Computed values

[GGA-PBEsol] rhombohedral perovskite BiAlO3: formation energy = -2.21 eV per atom
[LAK] Ru4PdNi3Si4 (space group Pm, monoclinic) (remark: doubtful: it includes the strain energy of another functional's geometry): formation energy = -0.39 eV per atom
[HSE06 hybrid DFT] In5AlN6 (space group P3m1): calculated band gap = 1.05 eV
[HSE06@PBE] In2GaAlN4 (space group Cm), -0.75% uniaxial strain along [100]: calculated smallest direct gap = 1.643 eV
[PET-OMat-S (machine-learned potential)] MgCu4O5 (space group I-4m2, tetragonal): lowest optical phonon at the zone centre (negative if imaginary) = 66.18 cm⁻¹
[PET-OMat-S (machine-learned potential)] NbSi2C2Sn (space group P3m1): formation energy = 0.37 eV per atom
[r2SCAN+rVV10] Chevrel-phase NaMo6Se8, at 4 GPa: volume = 19.6 Å³ per atom [measured: NaMo6Se8 (R-3) at ambient pressure: volume = 20.66 Å³/atom (300 K, diffraction)]
[PBE+D3(BJ)] In2GaP3 (space group Imm2) (remark: doubtful: it includes the strain energy of another functional's geometry): formation energy = -0.25 eV per atom
[PET-OMAD-S (machine-learned potential)] Al4P3As (space group Amm2, orthorhombic) (remark: without LO-TO splitting): highest zone-center phonon frequency = 423 cm⁻¹
[GGA-PBEsol] YLuO3 (space group P2_1/m, monoclinic): lowest optical phonon at the zone centre (negative if imaginary) = 91.03 cm⁻¹, mean electronic relative permittivity = 4.439, long-wavelength refractive index (mean over directions) = 2.107
[r2SCAN meta-GGA] Fe3Co3Ni2 (space group Pmmm, orthorhombic) (remark: doubtful: it includes the strain energy of another functional's geometry): formation energy = -0.06 eV per atom
[GGA-PBE] V9FeC6 (space group I4/m): largest spin moment on one atom = 1.230 μB